Calculated properties

compound	space group	case	observed	theory	cell volume per atom [A^3/atom]
rhombohedral HgCN<sub>2</sub>	R-3m, no. 166	-	HgCN2 (P21/c): volume = 15.25 Å³/atom (diffraction)	PBEsol	13.8
Sr3Ca3SeTeS4	P1, no. 1	(1,1) superlattice	-	r²SCAN	27.5
omega-Ta	-	-	Ta (P-421m): volume = 18.44 Å³/atom (295 K, diffraction)	MACE-MPA-0 (machine-learned potential)	18.7
rhombohedral AuCuPt<sub>2</sub>Ba<sub>4</sub>	R3m, no. 160	(1,1) superlattice	-	r2SCAN+SOC	38.8
monoclinic RuMnP<sub>4</sub>	P2/m, no. 10	-	-	PBEsol	13.6
tetragonal Bi<sub>2</sub>Eu<sub>2</sub>Yb<sub>2</sub>O	I4/mmm, no. 139	(1,1) superlattice	-	SevenNet-l3i5 (machine-learned potential)	27.6
hexagonal Ta<sub>2</sub>LuYN<sub>4</sub>	P-6m2, no. 187	(2,2) superlattice	-	PBEsol	11.6
delafossite CuAlO2	R-3m	-	volume = 10.04 Å³/atom (diffraction)	LDA	9.6
tetragonal YLaN<sub>2</sub>	P4/nmm, no. 129	(4,4) superlattice	-	PET-OMat-S (machine-learned potential)	16.9
TiPt2Se6	R-3	-	-	r2SCAN+D3(BJ)	22.0
cubic Ni<sub>3</sub>CoS<sub>4</sub>	P-43m, no. 215	-	-	rVV10	16.8
MoWN2	P-6m2	1 + 1 superlattice	-	PBEsol	10.0
tetragonal IrRu<sub>2</sub>Zr<sub>3</sub>	P4/mmm, no. 123	-	-	PBEsol	17.1
monoclinic Co<sub>2</sub>TiHfB<sub>6</sub>	C2/m, no. 12	(2,2) superlattice	-	PET-OMat-S (machine-learned potential)	8.7
hexagonal NiHfGe	P-6m2, no. 187	-	-	r²SCAN	15.2
HfPd	P4/nmm	-	-	r²SCAN	18.2
Cs2Tl2NiPdSe4	Pmm2	1 + 1 superlattice	-	r²SCAN	30.2
IrPb2	Fm-3m	-	-	PBEsol	23.9
BaCaAu6Ga2	P4mm	1 + 1 superlattice	-	r²SCAN	22.5
orthorhombic Ni<sub>3</sub>Cu<sub>3</sub>Ti<sub>4</sub>	Cmme, no. 67	(2,2) superlattice	-	HSE06	13.2
alpha-Ta<sub>2</sub>C	-	-	volume = 13.77 Å³/atom (293 K, diffraction)	r²SCAN	13.8
orthorhombic Zr<sub>2</sub>SiGe	Pmc2<sub>1</sub>, no. 26	(1,1) superlattice	-	PBEsol	17.8
orthorhombic Pt<sub>4</sub>RhCo	Cmme, no. 67	(2,2) superlattice	-	r²SCAN	14.5
tetragonal Sn<sub>2</sub>GaHf	I4/mmm, no. 139	-	-	r²SCAN	21.3